Simulation summary

According to GGA-PBEsol, InCrO2 in R-3m (ε_biax = +1.5% in the (11-20) plane, all other strains zero) (remark: without LO-TO splitting) has an ω_max(Γ) of 490 cm⁻¹.
According to PET-OMat-S (machine-learned potential), RuNiGaSi in Pmmm (remark: without LO-TO splitting) has an ω_max(Γ) of 302 cm⁻¹.
At the GGA-PBEsol level, TiCu2Al in Fm-3m (uniaxial [110] strain of -3%) (remark: without LO-TO splitting) shows an ω_max(Γ) of 320 cm⁻¹.
According to r2SCAN+rVV10, ZnWSe4 in C2/c (remark: without LO-TO splitting) has an ω_max(Γ) of 280 cm⁻¹.
According to GGA-PBEsol, Sn2Si3 in Cm (using the Ge2Si3 cell parameters) (remark: without LO-TO splitting) has an ω_max(Γ) of 586 cm⁻¹.
According to PET-OMat-S+D3(BJ) (machine-learned potential), TiO2 in P21/c (remark: without LO-TO splitting) has an ω_max(Γ) of 1002 cm⁻¹. In the lab, TiO2 (P42/mnm) shows a highest zone-centre phonon of 828 cm⁻¹ (300 K, polarised Raman).
According to PET-MAD-S 1.6 (machine-learned potential), Au2HgSiSSe3 in Cm (using the Ag2HgSiSSe3 cell parameters) (remark: without LO-TO splitting) has an ω_max(Γ) of 471 cm⁻¹.
According to r²SCAN, Ga2B2NAs3 in Cm (remark: without LO-TO splitting) has an ω_max(Γ) of 711 cm⁻¹.
At the GGA-PBEsol level, MgHgZn3Se5 in R3m (remark: without LO-TO splitting) shows an ω_max(Γ) of 313 cm⁻¹.
According to r²SCAN, Ga2PSb in C2/m (remark: without LO-TO splitting) has an ω_max(Γ) of 180 cm⁻¹.
At the GGA-PBEsol level, Rb2TeO3 in P321 (-0.75% biaxial strain in the (0001) plane) (remark: without LO-TO splitting) shows an ω_max(Γ) of 747 cm⁻¹.
According to PET-OMat-S+D3(BJ) (machine-learned potential), 2H-WSe2 in P63/mmc (ε_biax = +2.25% in the (0001) plane, all other strains zero) (remark: without LO-TO splitting) has an ω_max(Γ) of 298 cm⁻¹. In the lab, unstrained WSe2 (P63/mmc) shows a highest zone-centre phonon of 310 cm⁻¹ (resonant Raman scattering).